Simulation summary

crystal; symmetry; case; functional; remark; result; experiment
Ag2TeO3 (silver tellurite); Pma2, No. 28; -; r2SCAN+D3(BJ); -; "density ρ 7.442 g/cm3; average nearest-neighbour interatomic distance 2.081 Å; lattice parameter a 10.36 Å; lattice parameter b 5.242 Å; c-axis lattice parameter 3.215 Å; mean radius of the first coordination shell around the silver site 2.247 Å"; -
Ga5Al3Se8; P3m1, No. 156; -1% equibiaxial strain in (0001); PBE+D3(BJ); -; CBM effective mass 0.51 m₀; -
Sc3AlN4; Cmmm, No. 65; -0.8% equibiaxial strain in (001); RPBE; -; cell volume per atom 10.9 Å³/atom; -
ZnSe (zinc selenide); R3m, No. 160; +1% equibiaxial strain in (0001); MACE-MPA-0 (machine-learned potential); -; cell volume per atom 24.1 Å³/atom; unstrained ZnSe (F-43m): volume 22.55 Å³/atom (diffraction)
TiTaO4; P-4m2, No. 115; -; optB86b-vdW+U; -; "electronic density of states near the Fermi level (within about 0.2 eV) 0.114 states/eV per atom; spin polarization near the Fermi level 64.73 %; largest single-site spin moment (m_max) 0.901 μB"; -
CdHg4ZnSe6; Cm, No. 8; -; Stillinger-Weber (force field); without LO-TO splitting; highest Γ-point phonon frequency 293 cm-1; -
RbAu5; P6/mmm, No. 191; -; DFT (PBE); -; cell volume per atom 22.7 Å³/atom; volume 21.30 Å³/atom (diffraction)
MgZn4S5; R3m, No. 160; -; DFT (PBE); -; direction-averaged hole mass mh (harmonic mean) 0.473 m₀; -